In experiments on undoped ZnTe (F-43m), the band gap is 2.26 eV. With DFT-r2SCAN, we obtain for Zn-site Co in ZnTe (space group P6_422, #181) (1 in 12) a calculated width of the largest electronic gap close to EF of 0.581 eV and a calculated E_LUMO − E_HOMO of 0.581 eV.
Calculations on the (010) surface of Hf3TaNb2C6 (space group C2/m) (9.6 Å film) with DFT-HSE06 yield a mean density of states in a window of roughly ±0.2 eV centred on EF of 0.272 states/eV per atom.
Calculations on a (100) film of WCo3 (about 8 Å thick ({0001} on the underlying hexagonal axes)) with DFT-PBEsol yield a unit cell dimension a of 4.400 Å, a b lattice parameter of 5.054 Å, a nearest-neighbor distance averaged over all atoms of 2.436 Å and an out-of-plane distance between the outermost atoms of 6.052 Å.
With HSE12+SOC, we obtain for the Li4SrBi2(11-20) surface (space group R-3m, #166) (9.5 Å film) an ionization potential (IP) of 3.65 eV.
With DFT-r2SCAN, we obtain for Be2Hg8Se6Te3S (space group C2) a mass per unit volume of 7.394 g cm⁻³, a nearest-neighbor distance averaged over all atoms of 2.569 Å, a unit cell dimension a of 6.014 Å, a b lattice parameter of 31.19 Å, a lattice parameter c of 6.014 Å and an angle β between the conventional lattice vectors a and c of 90.58 deg.
With DFT-HSE06, we obtain for Be3HgMg2Te6 (space group Cm) a harmonic average of the effective mass of holes over crystal directions of 0.427 mₑ.
Calculations on the La4Sc(101) surface (space group I4/mmm, #139) (7.2 Å film) with DFT-r2SCAN yield an electron work function of 2.78 eV.
With DFT-HSE06, we obtain for Zr2V3Ir (space group R-3m, #166) a ΔHf of -0.52 eV/atom.
With MACE-MPA-0 (machine-learned potential), we obtain for S-site B (site 3 of 3) in Sc6GeS5 (space group C2/m, #12) (1 in 20) a ΔE_sub of 2.48 eV.
With DFT-HSE06, we obtain for the ordered AlP0.4Sb0.6(11-20) surface (space group R3m, #160) (4.2 Å film) a calculated electronic band gap of 2.42 eV.
With PBEsol+SOC, we obtain for B-site Cr in c-BN (1 in 27) a total spin magnetic moment of the cell of 3 Bohr magnetons, a largest local spin magnetic moment μ_spin of 2.485 Bohr magnetons and a maximum absolute site-resolved orbital moment m_orb of 0.018 Bohr magnetons.
With DFT-PBEsol, we obtain for Pd-site Ni in LaPd2F8 (space group C2/m, #12) (1 in 6) a largest local spin magnetic moment μ_spin of 1.740 Bohr magnetons.
With HISS, we obtain for the NaLiZnSe2(110) surface (space group C2/m, #12) (15.2 Å film) an ionization potential (IP) of 6.04 eV.
With DFT-r2SCAN, we obtain for Ti2Co (space group I4/mmm, #139) a mean density of states in a window of roughly ±0.4 eV centred on EF of 0.828 states/eV per atom, a near-EF spin polarization of 7.04 % and a largest local spin magnetic moment μ_spin of 1.256 Bohr magnetons.
Calculations on the V2CuGa(001) surface (space group P2_1/m, #11) (8.3 Å film) with r2SCAN+SOC (remark: doubtful: it includes the strain energy of another functional's geometry) yield a specific surface energy of 1.27 J/m².
With DFT-HSE06, we obtain for the MgCu2In(110) surface (space group Fm-3m, #225) (6.6 Å film) a calculated electronic band gap of 0.00 eV.
With DFT-HSE06, we obtain for a neutral F interstitial in RbInP (space group C2/m) (36-atom cell) a calculated width of the largest electronic gap close to EF of 1.092 eV and a calculated E_LUMO − E_HOMO of 0.000 eV.
With DFT-r2SCAN, we obtain for the (100) surface of Pd8CuIn2 (space group C2/m) (13.3 Å film) a nearest-neighbor distance averaged over all atoms of 2.666 Å, a distance between the top and bottom atomic planes of the slab of 12.30 Å and a shortest interatomic distance d_min of 2.607 Å.
Calculations on the RuCo4Ni3(110) surface (space group Pmm2, #25) (4.1 Å film) with DFT-HSE06 yield a mean density of states in a window of roughly ±0.2 eV centred on EF of 0.264 states/eV per atom, a near-EF spin polarization of -17.24 % and a largest local spin magnetic moment μ_spin of 2.316 Bohr magnetons.
Calculations on a neutral Cu vacancy defect (next to 8 Cu and 4 Ni) in Ni4Cu3 (space group I4/mmm, #139) (35-atom cell, Cu-rich) with DFT-PBEsol yield a defect formation energy of 1.44 eV.
With DFT-HSE06, we obtain for a neutral Cu-on-Al antisite in YCu3Al2 (space group Cmcm) (24-atom cell) a mean density of states in a window of roughly ±0.4 eV centred on EF of 0.357 states/eV per atom.
With DFT-r2SCAN, we obtain for the Cu8Sb(110) surface (space group I4/mmm, #139) (11.0 Å film) a specific surface energy of 1.79 J/m².
With PBEsol+DMFT, we obtain for FeCo4Pt6Cu (space group Pmm2) a maximum PM-phase persistent d-shell moment of 2.673 Bohr magnetons and a highest instantaneous on-site magnetic moment of the d electrons of 2.874 Bohr magnetons.
With HISS, we obtain for O-site F in corundum-type Ti2O3 (4.17% F) (remark: doubtful: the cell isn't fully relaxed) a mean density of states in a window of roughly ±0.4 eV centred on EF of 0.125 states/eV per atom.
With HISS, we obtain for Ti5Nb3CN7 (space group Cm, #8) a mean density of states in a window of roughly ±0.4 eV centred on EF of 0.289 states/eV per atom.
With DFT-PBEsol, we obtain for the VHfTaC3(100) surface (space group I4mm, #107) (6.3 Å film) a mean density of states in a window of roughly ±0.2 eV centred on EF of 0.586 states/eV per atom.
With PET-OMAD-S (machine-learned potential), we obtain for a neutral Al self-interstitial in InGa5Al2N8 (space group P-4m2, #115) (32-atom cell, from the pure elements) a defect formation energy of 4.80 eV.
With DFT-r2SCAN, we obtain for Rh2CoSe6 (space group C2/m, #12) a Debye temperature from elastic wave velocities of 350.1 K.
With DFT-r2SCAN, we obtain for Mg4Au6InHg (space group P2/m, #10) a ΔHf of -0.43 eV/atom.
Calculations on the NiZn13(110) surface (space group C2/m, #12) (12.0 Å film) with DFT-PBEsol yield a specific surface energy of 1.06 J/m².
With mBEEF, we obtain for Cu-site Sn (site 1 of 2) in enargite-type Cu3PS4 (1 in 12) (remark: doubtful: it includes the strain energy of another functional's geometry) a ΔE_sub of 2.37 eV.
Calculations on a neutral As antisite on the Pd site (next to 3 As, 8 Pd and 1 Pt) in PtPd8As2 (space group P-1, #2) (33-atom cell, from the pure elements) with r2SCAN+D3(BJ)-ATM (remark: doubtful: it includes the strain energy of another functional's geometry) yield a defect formation energy of 0.15 eV.